Calculated properties

Calculations on rhombohedral Rb$_{2}$Ac$_{3}$AsS$_{4}$ (R$\bar{3}$m, No. 166) with r2SCAN+rVV10 yield an atomic volume of 32.7 Å³ per atom.
With r2SCAN+rVV10, we obtain for cubic Rb$_{2}$CuInCl$_{6}$ (Fm$\bar{3}$m, No. 225) an atomic volume of 25.2 Å³ per atom.
Calculations on rhombohedral Rh$_{2}$IrPt$_{6}$B (R3m, No. 160) with r²SCAN yield an atomic volume of 14.1 Å³ per atom.
With GGA-PBEsol, we obtain for tetragonal PaOs$_{2}$Si$_{2}$ (I4/mmm, No. 139) an atomic volume of 16.4 Å³ per atom.
Calculations on monoclinic Na$_{3}$AlCr$_{2}$O$_{6}$ (Cm, No. 8) with GGA-PBE yield an atomic volume of 10.3 Å³ per atom.
With GGA-PBE, we obtain for hexagonal TiZn$_{2}$ (P6$_{3}$/mmc, No. 194) an atomic volume of 15.2 Å³ per atom. Experiment gives it a volume of 15.19 Å³/atom (diffraction).
Calculations on triclinic ordered Rb$_{0.6}$Na$_{0.4}$GdO$_{2}$ (P$\bar{1}$, No. 2) with r²SCAN yield an atomic volume of 16.8 Å³ per atom.
Calculations on K5TlP2S (Imm2) with r2SCAN+rVV10 yield an atomic volume of 36.7 Å³ per atom.
With r2SCAN+rVV10, we obtain for LuOBr (Pmmn) an atomic volume of 22.6 Å³ per atom. Experiment gives LuOBr (P4/nmm) a volume of 19.73 Å³/atom (293 K, diffraction).
Calculations on Zr5Sn2Si (I4/mcm) with r²SCAN yield an atomic volume of 21.2 Å³ per atom.
With r²SCAN, we obtain for MgIr2Se4 (Fd-3m) an atomic volume of 21.6 Å³ per atom.
With GGA-PBE, we obtain for rhombohedral TlBiF$_{6}$ (R$\bar{3}$, No. 148) an atomic volume of 19.0 Å³ per atom.
With r2SCAN+U, we obtain for tetragonal KCr$_{2}$OF$_{5}$ (P4/mmm, No. 123) an atomic volume of 13.0 Å³ per atom.
Calculations on Ba2LaRuO6 (C2/m) with GGA-PBE yield an atomic volume of 15.9 Å³ per atom. In the lab, Ba2LaRuO6 (P-1) shows a volume of 15.59 Å³/atom (diffraction).
Calculations on monoclinic Bi$_{2}$AlCrO$_{6}$ (Pc, No. 7) with r2SCAN+U yield an atomic volume of 11.6 Å³ per atom.
With r²SCAN, we obtain for Y3Mg2H4 (I4/mmm) an atomic volume of 16.6 Å³ per atom.
With r²SCAN, we obtain for ThCo2Sn (Fm-3m) an atomic volume of 18.5 Å³ per atom.
Calculations on orthorhombic Na$_{7}$Mn$_{2}$Cl$_{8}$F$_{3}$ (Cmcm, No. 63) with r2SCAN+U yield an atomic volume of 21.2 Å³ per atom.
Calculations on triclinic Na$_{5}$LiSi$_{2}$O$_{7}$ (P1, No. 1) with r²SCAN yield an atomic volume of 12.1 Å³ per atom.
With r2SCAN+rVV10, we obtain for orthorhombic Pb$_{3}$Te$_{2}$Se (Imm2, No. 44) an atomic volume of 32.5 Å³ per atom.
Calculations on hexagonal W$_{2}$OsBe$_{3}$ (P6$_{3}$/mmc, No. 194) with r²SCAN yield an atomic volume of 11.7 Å³ per atom.
With r²SCAN, we obtain for hexagonal GdIrSn (P$\bar{6}$2m, No. 189) an atomic volume of 21.4 Å³ per atom.
Calculations on Mn2FeBe3 (R-3m) with r²SCAN yield an atomic volume of 10.1 Å³ per atom.
With r2SCAN+rVV10, we obtain for Cs2CdPdCl6 (I4/mmm) an atomic volume of 28.1 Å³ per atom.